W10AgAu (space group C2/m) / MACE-MPA-0 (machine-learned potential) (remark: without LO-TO splitting) / highest-frequency Γ mode without LO–TO splitting 158 cm-1
Cs2Ag2HfS4 (space group C222) / rSCAN / calculated band-gap energy 2.42 eV
NbS₂ (space group R-3m), P = 1.5 GPa / rVV10 / lowest optical phonon frequency at Γ (imaginary shown as negative) 209.0 cm-1
TiGe2C3 (space group P63mc) / PBEsol / mean atomic volume 12.3 Å³/atom
GaBAs₂ (space group P-4m2), P = 3 GPa / PBEsol (remark: without LO-TO splitting) / highest-frequency Γ mode without LO–TO splitting 624 cm-1
GaLaSeS (space group Pm) / r²SCAN / lowest optical phonon frequency at Γ (imaginary shown as negative) 88.77 cm-1
PbNaSeI (space group R3m) / PBE0 / calculated Eg (direct) 3.414 eV
CdSnGeZnSe4 (space group Pm) / PBEsol / shear sound speed (polycrystalline) 1.553 km/s / Debye temperature from elastic constants 176.4 K
Al₄In₃P₄As₃ (space group R3m) / PET-OMat-S (machine-learned potential) (remark: without LO-TO splitting) / highest-frequency Γ mode without LO–TO splitting 435 cm-1
Sm6IrO12 (space group R-3) / SevenNet-0 (machine-learned potential) / E_f -2.92 eV atom⁻¹
1T-TaS2 (space group P-3m1), +2.4% biaxial strain in the (0001) plane, other dimensions held / HSE06+D3(BJ) (remark: without LO-TO splitting) / highest-frequency Γ mode without LO–TO splitting 389 cm-1; vs observed: unstrained TaS2 (2H, P63/mmc): highest zone-centre phonon 400 cm⁻¹ (Raman spectroscopy)
Al₃InSb₂As₂ (space group Cm) / HSEsol / calculated Eg (direct) 0.572 eV
tetragonal zircon VBiO₄ (space group I4₁/amd), +1.6% [100] uniaxial strain, lateral dimensions fixed / PBEsol / lowest optical phonon frequency at Γ (imaginary shown as negative) 65.44 cm-1
Zn₄BeSe₂Te₃ (space group Cm), P = 3 GPa / MACE-MPA-0 (machine-learned potential) / mean atomic volume 24.5 Å³/atom
MgTi₃N₂ (space group P6₃/mmc) / PBEsol / intrinsic resistivity at 300 K 38.0 μΩ·cm
BaSr3Cl4Br4 (space group I4mm) / HSE06 / E_f -2.54 eV atom⁻¹